Computed values

Calculations on HfSTe (P3m1) with PBE+D3(BJ) yield a volume per atom of 25.1 Å³/atom.

Calculations on InSbSe3 (R3m) with PBE+D3(BJ) yield a volume per atom of 25.6 Å³/atom.

Calculations on Ca2Au2Pb (P4/mbm) with PET-MAD-S 1.6 (machine-learned potential) yield a volume per atom of 25.4 Å³/atom. In the lab, Ca2Au2Pb (P4/mbm) shows a volume of 24.72 Å³/atom (293 K, diffraction).

With DFT (PBEsol), we obtain for Cs2PbGeI6 (Fm-3m) a volume per atom of 44.1 Å³/atom.